Compound	Symmetry	System	Method	Remark	Cell volume per atom [Å^3/atom]	experiment
Hg3PdGa2Al3	P-62m	-	HSE	-	19.2	-
Hf4SnS9Se	P3m1	at 8 gigapascals	r2SCAN+D3(BJ)	-	19.6	-
WNi2	I4/mmm	-	PET-OMat-S (machine-learned potential)	-	12.5	-
HgSc2Zr	P4/mmm	-	GGA-PBEsol	-	21.7	-
CdHfO3	R-3	-	GGA-PBEsol	-	13.0	-
Na2O	P-3m1	-	GGA-PBEsol	-	18.7	Na2O (Fm-3m): volume = 14.25 Å³/atom (diffraction)
LaGeBi2	P4/mmm	-	HSE	-	27.9	-
PdPtBi2O8	P2/m	-0.5% biaxial strain in the (100) plane	GGA-PBEsol	doubtful: the cell may not be fully relaxed	12.8	-
Cu7Ag	P-6m2	-	r²SCAN	-	12.3	-
WTi2Mo2C5	R3m	-	PET-OMat-S (machine-learned potential)	-	10.3	-
PbTe	P63/mmc	-	PET-MAD-S 1.6 (machine-learned potential)	-	35.5	PbTe (Fm-3m): volume = 33.36 Å³/atom (120 K, diffraction)
Ge3SbO4F3	R3	-	optPBE-vdW	-	17.0	-
PtNiCu2Al6	P3m1	-	MACE-MPA-0 (machine-learned potential)	-	14.9	-
In2Al3PAs4	Imm2	-	GGA-PBEsol	-	24.3	-
C18H10Br2N2O4	P21/c	at 0.5 GPa	r2SCAN+D3(BJ)	-	10.7	C18H10Br2N2O4 (P21/c) at ambient pressure: volume = 11.16 Å³/atom (300 K, diffraction)
MnCo	Pm-3m	-	MEAM (force field)	-	11.4	-